Computed values

r²SCAN+U gives Al$_3$VO$_6$ (aluminum vanadium oxide) in R3 a bulk modulus of 246 GPa.

r²SCAN+rVV10 predicts that TiPtSi (titanium platinum silicide) in F$\bar{4}$3m has a bulk modulus of 184 GPa.

DFT-r2SCAN predicts that the V-Re compound V$_2$Re in P$\bar{3}$m1 has a bulk modulus of 268 GPa.

DFT-PBE gives Bi$_2$TbO$_4$Br in P4/mmm a bulk modulus of 65 GPa.

DFT-r2SCAN predicts that B2 CuY has a bulk modulus of 75 GPa. Measurements on CuY (Pm-3m) find a bulk modulus of 70.5 GPa (single crystal, from single-crystal elastic constants).

DFT-r2SCAN gives the Sc-Mg-Au compound ScMg$_5$Au$_4$ in P4/m a bulk modulus of 82 GPa.

DFT-PBE predicts that V$_5$Si$_3$O in P6$_3$/mcm has a bulk modulus of 202 GPa.

DFT-r2SCAN predicts that CeThN2 in I41/amd (no spin) has a bulk modulus of 170 GPa.

r²SCAN+rVV10 predicts that CsRb$_2$TlSe$_2$ (cesium rubidium thallium selenide) in P2$_1$/m has a bulk modulus of 18 GPa.

DFT-r2SCAN gives MgFe2Ge2 in I4/mmm a bulk modulus of 96 GPa.

r²SCAN+rVV10 gives RbHgScF$_6$ (rubidium mercury scandium fluoride) in Pmmm (non-spin-polarized) a bulk modulus of 70 GPa.

r²SCAN+rVV10 predicts that SnRbIO$_6$ in P6$_3$22 has a bulk modulus of 57 GPa.

DFT-PBE gives BaMgSi (barium magnesium silicide) in P4/nmm a bulk modulus of 34 GPa.

DFT-r2SCAN gives ZnW$_3$N$_6$ (zinc tungsten nitride) in P6$_3$/mmc a bulk modulus of 330 GPa.

DFT-r2SCAN predicts that MoAlSi (molybdenum aluminum silicide) in Fdd2 has a bulk modulus of 190 GPa.

DFT-r2SCAN predicts that Sc$_3$BN in Cmcm has a bulk modulus of 125 GPa.